Computed values

When Nb2TiTa2C5 [R3m] (at 2 GPa) is calculated with DFT (PBEsol), the volume is 11 Å³ per atom.

We ran hybrid DFT (HSE06) on Cu2CdPbS3Te [Cm] and found that its energy of formation is -0.4 eV per atom.

When MgCdPbHgSe4 [I-4] (at 1.5 GPa) is calculated with GLLB-SC, the calculated smallest direct gap is 2.422 eV.

We ran B3PW91 on Zn3Hg3S4Te2 [P3m1, No. 156] and found that its calculated band gap is 0.2 eV.

We ran PET-MAD-S 1.6 (machine-learned potential) on YCu4Al2 [I4/mmm, No. 139] (biaxially strained by -2.4% in the (001) plane) and found that its volume is 14 Å³ per atom.

We ran MN12-L on RbCu4Bi3 [P4/mmm, No. 123] (remark: doubtful) and found that its density of states within about 0.2 eV of the Fermi level is 0.285 states/eV per atom.

We ran DFT (PBEsol) on ScInN2 [R-3m, No. 166] and found that its elastic Debye temperature is 594.8 K.

We ran HSE06+D3(BJ) on 1T-niobium diselenide (-1.2% uniaxial strain parallel to [11-20]) and found that its volume is 20 Å³ per atom. Experiment gives unstrained NbSe2 (P-6m2) a volume of 21.56 Å³/atom (diffraction).

We ran DFT (PBEsol) on Co2ZnSn4 [R-3m, No. 166] and found that its lowest optical phonon at the zone centre (negative if imaginary) is 72.68 cm⁻¹.

When HfNiSi3 [Cmmm, No. 65] is calculated with DFT (PBEsol), the density of states within about 0.2 eV of the Fermi level is 0.190 states/eV per atom, the shear modulus (Hill average) is 95.07 GPa, the Young's modulus (Hill average) is 238.6 GPa, the Poisson's ratio (Hill average) is 0.255, the longitudinal speed of sound in a polycrystal is 6.276 km/s and the transverse speed of sound in a polycrystal is 3.600 km/s.

When TiNb4Pt3 [Cmmm, No. 65] is calculated with DFT (r2SCAN), the energy of formation is -0.6 eV per atom.

When Ba6SnO8 [Fm-3m, No. 225] (biaxially strained by -3% in the (001) plane) is calculated with PET-MAD-S 1.6 (machine-learned potential), the energy relative to the unstrained cell is 19.64 meV/atom and the mean in-plane stress, positive in tension is -5.341 GPa.

We ran HSE06+D3 on Zr2TiPtS8 [P2/m, No. 10] (+1.2% uniaxial strain parallel to [010]) and found that its calculated smallest direct gap is 1.468 eV, its energy relative to the unstrained cell is 1.274 meV/atom and its uniaxial stress, positive in tension is 1.711 GPa.

We ran GLLB-SC on CaTiPb2O6 [P4mm, No. 99] (biaxially strained by +0.75% in the (001) plane) and found that its calculated smallest direct gap is 2.787 eV.

When InGeTe3 [P-31m] is calculated with r2SCAN+rVV10, the lattice constant a is 7.151 Å, the lattice constant c is 7.224 Å, the density is 5.920 g/cm³ and the mean distance to the nearest neighbour is 2.632 Å.

When cubic titanium(IV) sulfide [Fd-3m, No. 227] (uniaxial [001] strain of -2.4%, laterally clamped) is calculated with ωB97X, the calculated smallest direct gap is 4.120 eV.

We ran GLLB-SC on MgPbSSe [R3m] (-2.4% uniaxial strain along [0001]) and found that its calculated band gap is 1.7 eV.

We ran r2SCAN+D3(BJ) on C8H10ClN3O [P-1, No. 2] and found that its lowest optical phonon at the zone centre (negative if imaginary) is 45.88 cm⁻¹.

When SrNiCuSi [R3m] is calculated with SevenNet-l3i5 (machine-learned potential), the bulk modulus is 64 GPa.

We ran OFR2 on CoV [Pm-3m] (+0.5% uniaxial strain along [110]) and found that its net moment is 1.0 μB per atom.

We ran SevenNet-0 (machine-learned potential) on NiCu3Al [I4mm] (at 2.5 GPa) and found that its volume is 12 Å³ per atom.

When SnC2N2Se2 [P-1, No. 2] (at 3 gigapascals) is calculated with GW (G₀W₀@r2SCAN), the calculated band gap is 3.2 eV.

We ran DFT (PBEsol) on Ru2Ag2Co [R3m, No. 160] (spin spiral, turn angle 120°) and found that its density of states within about 0.4 eV of the Fermi level is 0.955 states/eV per atom, its largest spin moment on one atom is 1.512 μB and its energy relative to the parallel start is -1.353 meV per Co atom.

When Zr2RuSi3 [P6_3/mmc, No. 194] is calculated with DFT (r2SCAN), the density of states within about 0.4 eV of the Fermi level is 0.535 states/eV per atom.